First-principles data

Within PET-OMat-S (machine-learned potential), V4CrMn in P4/mmm is found to have a V/N of 12.5 Å^3/atom.
Pt3Au intermetallic in Cmmm was studied in DFT (PBEsol), where its enthalpy of formation equals 0.04 eV per atom.
ditungsten trinitride in P6_3/mmc (under 4.5 GPa pressure) was studied in r2SCAN+D3(BJ), where its V/N equals 10.7 Å^3/atom.
Within PBEsol+SOC, the rhenium iron silicide ReFe2Si3 in Cmmm is found to have a DOS near EF (about ±0.2 eV) of 0.673 states/eV per atom, a largest local spin magnetic moment μ_spin of 1.523 Bohr magnetons and a max. abs. orbital moment on a single atom of 0.038 Bohr magnetons.
Within DFT (PBEsol), ordered Zr0.5Ti1.5Pt2InSb in C2 (keeping the ZrTi3Ni4In2Sb2 lattice) (remark: doubtful) is found to have a CBM effective mass of 0.57 m_0.
ordered Mg0.5Hg0.5SnO3 in R3 was studied in MACE-MPA-0 (machine-learned potential), where its polycrystalline shear modulus in the Voigt-Reuss-Hill approximation equals 45.79 GPa, its aggregate Young's modulus Y (VRH) equals 122.9 GPa, its elastic stiffness constant C11 equals 244.8 GPa, its elastic stiffness constant C12 equals 117.1 GPa, its elastic stiffness constant C13 equals 72.40 GPa and its elastic stiffness constant C33 equals 179.7 GPa.
Ru7IrNi2 intermetallic in P3m1 was studied in PET-OMat-S (machine-learned potential), where its V/N equals 13.4 Å^3/atom.
Within r2SCAN meta-GGA, the iron cobalt boride Fe2CoB2 in P4/mbm (remark: doubtful) is found to have a V/N of 8.7 Å^3/atom.
Mo3Rh4Co intermetallic in Cmm2 was studied in r2SCAN+rVV10, where its enthalpy of formation equals 0.00 eV per atom.
Ni2Cu3Pt3Al2 intermetallic in Pm was studied in MACE-MPA-0 (machine-learned potential), where its enthalpy of formation equals -0.26 eV per atom.
Within HSE06 hybrid DFT, TiMo4Ge3 in I4/mmm (on the lattice of TiRu4Ge3) is found to have an elastic stiffness constant C33 of 377.0 GPa, an elastic stiffness constant C44 of 165.0 GPa, a Poisson's ratio (Voigt–Reuss–Hill average) of 0.375, a speed of sound (longitudinal, polycrystalline) of 6.589 km s⁻¹, a polycrystalline shear wave velocity of 2.948 km s⁻¹ and a Debye temperature from elastic constants of 415.9 K.
Within HLE16, the manganese nickel chloride MnNiCl6 in P-31m is found to have a magnetic moment per atom of 0.62 μB per atom.
Within GW (G0W0@HSE06), Sc2Si4O11 in P-1 (under 3 GPa pressure) is found to have a calculated direct band gap of 7.703 eV.
Within TASK, C5FeO5 in C2/c (under 2 GPa pressure) (remark: doubtful) is found to have a hole conductivity effective mass (directional harmonic mean) of 7.140 m_0.
Within DFT (PBEsol), simple hexagonal germanium is found to have a V/N of 18.4 Å^3/atom. Experimentally, Ge (Fd-3m) has a volume of 22.64 Å³/atom (298 K, diffraction).
Within MVS, Co2WAl2 in I4/mmm is found to have a DOS near EF (about ±0.2 eV) of 1.053 states/eV per atom, a spin polarization near the Fermi level of -98.91 % and a largest local spin magnetic moment μ_spin of 1.609 Bohr magnetons.